| Compound | Symmetry | Case | observed | Theory | Remark | Result |
|---|---|---|---|---|---|---|
| ordered Ba$_{0.75}$Ca$_{0.25}$Se | P4/mmm, No. 123 | - | - | HSE06 hybrid DFT | - | calculated band gap 2.77 eV |
| CaPb$_2$MoO$_6$ | C2/m, No. 12 | - | - | HSE06 hybrid DFT | without LO-TO splitting | highest Γ-point phonon frequency 796 cm⁻¹ |
| hexagonal diamond Si | P6$_3$/mmc, No. 194 | +1.5% (0001) biaxial strain | unstrained Si (4-layer polytype, P63/mmc): highest zone-centre phonon 516 cm⁻¹ (powder, Raman at room temperature) | PET-OMat-S (machine-learned potential) | without LO-TO splitting | highest Γ-point phonon frequency 489 cm⁻¹ |
| Ag$_2$HgSnS$_2$Se$_2$ | Fmm2, No. 42 | - | - | r2SCAN meta-GGA | - | min. optical phonon freq. at Γ (imag. as negative) 16.09 cm⁻¹ |
| ZnInGaGeN$_4$ | Pm, No. 6 | - | - | optB88-vdW | - | formation energy per atom -0.25 eV/atom |
| Ba$_2$Zn | I4/mmm, No. 139 | - | - | DFT (PBEsol) | - | (ρλ)_ab 13.82 10⁻¹⁶ Ω m²; ρ$_{0λ}$ along c 22.97 10⁻¹⁶ Ω m² |
| Ca$_2$RuZn$_3$ | R$\bar{3}$m, No. 166 | - | - | PET-MAD-S 1.6 (machine-learned potential) | - | min. optical phonon freq. at Γ (imag. as negative) 108.4 cm⁻¹ |
| WVN$_2$ | P$\bar{6}$, No. 174 | - | - | PET-MAD-S 1.6 (machine-learned potential) | - | mean atomic volume 9.4 A^3/atom |